DFT-r2SCAN run on Sr2HfSnO6 (P4/mmm), at 5 GPa finished: mean atomic volume = 13.3 A^3/atom
DFT-PBE run on orthorhombic Tb6Co2Sn (#71) finished: mean atomic volume = 25.4 A^3/atom
PBE+U run on hexagonal GdNi4B (#191) finished: mean atomic volume = 12.6 A^3/atom
EAM (force field) run on rhombohedral NiFe (#166) finished: mean atomic volume = 10.6 A^3/atom; vs measured: NiFe (P4/mmm): volume 11.49 Å³/atom (diffraction)
DFT-PBE run on tetragonal ordered In0.5Ga0.5N (#115) finished: mean atomic volume = 13.8 A^3/atom
r²SCAN+rVV10 run on delafossite copper aluminum oxide (#166) finished: mean atomic volume = 9.8 A^3/atom; vs measured: volume 10.04 Å³/atom (diffraction)
SevenNet-l3i5 (machine-learned potential) run on FeCo7 (P4/mmm) finished: mean atomic volume = 11.0 A^3/atom
DFT (LDA) run on V2NbN3 (P-6), +0.75% biaxial strain in the (0001) plane finished: mean atomic volume = 9.8 A^3/atom
DFT-PBEsol run on Cu2CdSnO4 (P312), +2% biaxial strain in the (10-10) plane finished: mean atomic volume = 14.1 A^3/atom
PET-OMat-S (machine-learned potential) run on RhTe2 (Pa-3) finished: mean atomic volume = 23.1 A^3/atom; vs measured: volume 22.27 Å³/atom (diffraction)
DFT-r2SCAN run on zinc-blende ZnS (F-43m) finished: mean atomic volume = 19.6 A^3/atom; vs measured: volume 19.09 Å³/atom (diffraction)
DFT (LDA) run on trigonal indium trihydride (#164), at p = 12 GPa finished: mean atomic volume = 9.0 A^3/atom